How well do first-principles methods describe trilayer nickelate Nd4Ni3O10 (P21/c)?

Volume
- calculated, r2SCAN+U: 11.92 Å³/atom
- experiment: 11.81 Å³/atom (diffraction)